DFT results

ReV2O6 (#12)
functional: r²SCAN
volume: 10.3 Å³/atom

Cr3CsO8 (#147)
functional: r²SCAN
volume: 16.3 Å³/atom
measured: Cr3CsO8 (Pnma): volume 15.12 Å³/atom (diffraction)

NaCa2AuO4 (P4/m)
functional: r²SCAN
volume: 13.5 Å³/atom

Ca2Co2GaC (Immm)
functional: r²SCAN
volume: 17.6 Å³/atom

V2TiH6 (#139)
functional: GGA-PBEsol
volume: 6.3 Å³/atom

Ba2CdTe3 (Pnma)
functional: r²SCAN
volume: 38.3 Å³/atom
measured: volume 37.20 Å³/atom (293 K, diffraction)

ReK2H9 (#155)
functional: r²SCAN
volume: 14.3 Å³/atom
measured: ReK2H9 (P-62m): volume 12.23 Å³/atom (diffraction)

RbLiAl2Se4 (Cc)
functional: PBE0
volume: 27.6 Å³/atom

CuMnF5 (C2/c)
functional: r²SCAN
volume: 13.2 Å³/atom

TaLa2LiO6 (#14)
functional: HSE
volume: 13.0 Å³/atom

Mg2PdH (I4/mcm)
functional: GGA-PBE
volume: 14.7 Å³/atom

GaCoFe2 (#123)
functional: r²SCAN
volume: 12.0 Å³/atom
measured: GaCoFe2 (Fm-3m): volume 11.99 Å³/atom (diffraction)

LiMnF4 (P21/c)
functional: r²SCAN
volume: 10.9 Å³/atom

Ba3Nb2O8 (R-3)
functional: r2SCAN+rVV10
volume: 17.1 Å³/atom
measured: Ba3Nb2O8 (R-3m): volume 17.29 Å³/atom (diffraction)

VNiGe (Pnma)
functional: r²SCAN
volume: 13.2 Å³/atom

Hf2Lu2O7 (#1)
functional: HSE
volume: 12.4 Å³/atom

Co3VB2 (#191)
functional: GGA-PBE
volume: 9.5 Å³/atom

Mn2Li4Sb3 (#44)
functional: r²SCAN
volume: 22.6 Å³/atom

ordered Ba0.5Sr0.5ZnSn (#187)
functional: r²SCAN
volume: 30.1 Å³/atom

CrMn3RbS4 (#3)
functional: r²SCAN
volume: 25.3 Å³/atom

KF3 (#166)
functional: r²SCAN
volume: 21.3 Å³/atom

antiperovskite TlCa3N
functional: GGA-PBE
volume: 24.2 Å³/atom

Li2BaSiSe4 (I-42m)
functional: HSEsol
volume: 24.4 Å³/atom

Ba2TeBr2Cl (#139)
functional: GGA-PBE
volume: 38.4 Å³/atom

Pt3La4Ge4 (#12)
functional: r²SCAN
volume: 22.9 Å³/atom

Mg2GdCa (#225)
functional: GGA-PBE
volume: 29.6 Å³/atom

MnF2 (#164)
functional: r2SCAN+U
volume: 13.7 Å³/atom
measured: MnF2 (P42/mnm): volume 13.10 Å³/atom (diffraction)

ThCu2BaTe4 (#12)
functional: GGA-PBEsol
volume: 30.3 Å³/atom

CsRbKP (P63mc)
functional: r²SCAN
volume: 40.2 Å³/atom

FeYI (#164)
functional: r2SCAN+rVV10
volume: 26.3 Å³/atom

WCrRa2O6 (#139)
functional: r2SCAN+U+rVV10
volume: 14.3 Å³/atom

VMnSb2 (P-3m1)
functional: r²SCAN
volume: 21.2 Å³/atom